Calculated properties

When TiAl3 (phase not stated) at ambient pressure is measured, the band gap is 0 eV (metallic, no gap). Calculations on D022 titanium trialuminide (P = 6 GPa) with rVV10 yield a theoretical band gap of 0.00 eV.
Calculations on MgZnO2 [P-6m2] (-2% biaxial strain in the (0001) plane) with DFT (LDA) yield a volume of 10.5 Å³/atom.
Calculations on TiWRuC [P63mc, No. 186] with DFT (LDA) yield a formation energy of -0.37 eV/atom.
Experiment gives Pd (Fm-3m) a bulk modulus of 180.8 GPa (fcc). Calculations on palladium (Pd) with DFT-PBE yield a bulk modulus of 168 GPa.
With LAK, we obtain for A15 V3Ge a density of states within about 0.2 eV of the Fermi level of 1.231 states/eV per atom.
In experiments on Sn (Fd-3m), the volume is 34.19 Å³/atom (diffraction). Calculations on α-Sn [Fd-3m] with DFT-PBEsol yield a volume of 34.8 Å³/atom.
Calculations on MgAg2Cd [Fm-3m, No. 225] with DFT-PBEsol (remark: without LO-TO splitting) yield a highest zone-center phonon frequency of 216 cm-1.
Calculations on tetragonal titanium dihydride with DFT-PBE yield a resistivity times mean free path, ρλ (in the basal plane) of 16.10 10⁻¹⁶ Ω m² and a resistivity times mean free path, ρλ (along c) of 13.63 10⁻¹⁶ Ω m².
Calculations on CoPtNiAl3 [P4mm, No. 99] with DFT (LDA) yield a density of states within about 0.2 eV of the Fermi level of 0.498 states/eV per atom.
Calculations on K2NaRhF6 [Fm-3m, No. 225] with DFT-PBEsol (remark: doubtful) yield a hole mass (harmonic mean over directions) of 6.099 m_e.
Calculations on Mg2ZnO3 [I4/mmm, No. 139] ((001) biaxial strain, ε = +0.75%) with PET-OMat-S (machine-learned potential) yield an energy relative to the unstrained cell of 0.861 meV/atom and a mean in-plane stress, positive in tension of 1.833 GPa.
Experimentally, NaCl (Fm-3m) has a band gap of 8.6 eV (NaCl structure). With DFT-PBEsol, we obtain for table salt (NaCl) a theoretical smallest direct gap of 5.046 eV.
With WC, we obtain for wurtzite beryllia [P63mc, No. 186] (P = 3 GPa) a hole mass (harmonic mean over directions) of 0.897 m_e.
Calculations on Mg4NiAg3Sb4 [P-43m, No. 215] with DFT-PBEsol yield a formation energy of -0.30 eV/atom.
With DFT-PBEsol, we obtain for Ge2Si [I41/amd] (+2% biaxial strain in the (001) plane) a lowest optical phonon at the zone centre (negative if imaginary) of 82.25 cm⁻¹, a mean lattice thermal conductivity at 300 K of 47.35 W/(m K), a lattice thermal conductivity across the c axis at 300 K of 54.11 W/(m K) and a mean lattice thermal conductivity at 300 K with a single isotope of each element of 56.69 W/(m K).
Calculations on RbLiI2 [P4/mmm, No. 123] with DFT-PBEsol yield a transverse speed of sound in a polycrystal of 1.366 km/s and an elastic Debye temperature of 133.1 K.
Calculations on Nb2Si2C3 [I4/mmm, No. 139] with DFT (r2SCAN) yield a formation energy of 0.41 eV/atom.
With DFT-PBEsol, we obtain for Ga2AlAs3 [I-4m2, No. 119] (with the lattice vectors of In2AlAs3) a mean distance to the nearest neighbour of 2.574 Å and a mean distance from the Ga site to its 4 nearest neighbours of 2.577 Å.
Calculations on Al3P2N [Cmc21, No. 36] with DFT-PBEsol yield a bulk modulus of 114 GPa.
With DFT-PBEsol, we obtain for GaIn2As2Sb [I-4m2] an elastic constant C44 of 32.17 GPa, a Poisson's ratio (Hill average) of 0.292, a Vickers hardness (empirical estimate) of 3.878 GPa, a longitudinal speed of sound in a polycrystal of 3.960 km/s, a transverse speed of sound in a polycrystal of 2.145 km/s and an elastic Debye temperature of 233.8 K.
With DFT (LDA), we obtain for chalcopyrite GaInAs2 a volume of 24.8 Å³/atom.
Calculations on TaAlN2 [P3m1, No. 156] with DFT-PBEsol yield a volume of 11.8 Å³/atom.
Calculations on Ir2CuAl [P3m1, No. 156] with DFT (r2SCAN) yield a volume of 13.6 Å³/atom.
With DFT-PBEsol, we obtain for GeSiC2 [P-4m2, No. 115] (ε_[001] = -0.5%, uniaxial) a volume of 11.1 Å³/atom.
Calculations on Mo2SbP [P-6m2] with DFT-PBEsol yield a resistivity times mean free path, ρλ (mean over directions) of 10.53 10⁻¹⁶ Ω m², a resistivity times mean free path, ρλ (in the basal plane) of 12.86 10⁻¹⁶ Ω m², a resistivity times mean free path, ρλ (along c) of 7.726 10⁻¹⁶ Ω m², a Poisson's ratio (Hill average) of 0.270, a longitudinal speed of sound in a polycrystal of 6.177 km/s and a transverse speed of sound in a polycrystal of 3.466 km/s.
With DFT (r2SCAN), we obtain for A15 V3Ir a density of states within about 0.2 eV of the Fermi level of 0.575 states/eV per atom.
With DFT (r2SCAN), we obtain for Ni3CuIn2 [P-6m2] a theoretical band gap of 0.00 eV.
With DFT-PBE, we obtain for AgMo3 [Pm-3m, No. 221] (with the lattice vectors of AgAl3) a density of states within about 0.2 eV of the Fermi level of 0.653 states/eV per atom and a mean Fermi velocity of 5.922 10⁵ m/s.
Calculations on MgZnTe2 [P-4m2, No. 115] ((001) biaxial strain, ε = +1%) with DFT-PBE yield a theoretical band gap of 1.57 eV.
Calculations on calcite-type cadmium carbonate (ε_[0001] = -0.75%, uniaxial) with DFT-PBEsol (remark: doubtful) yield a lattice thermal conductivity across the c axis at 300 K of 4.139 W/(m K).
With DFT-PBEsol, we obtain for ZrTiSi4 [F222, No. 22] a volume of 15.1 Å³/atom.
Measurements on unstrained B (phase not stated) find a band gap of 1.6 eV. With HSE06@PBE, we obtain for alpha-rhombohedral boron ((10-10) biaxial strain, ε = -0.8%) a theoretical band gap of 1.87 eV.